DFT results

orthorhombic LaVO4 (lanthanum orthovanadate) in No. 63 by r2SCAN meta-GGA => atomic volume 15.0 Å³ per atom; vs experiment: LaVO4 (P21/c): volume = 13.90 Å³/atom (293 K, diffraction)
RhVOF4 in P-1 by r²SCAN+U => atomic volume 12.4 Å³ per atom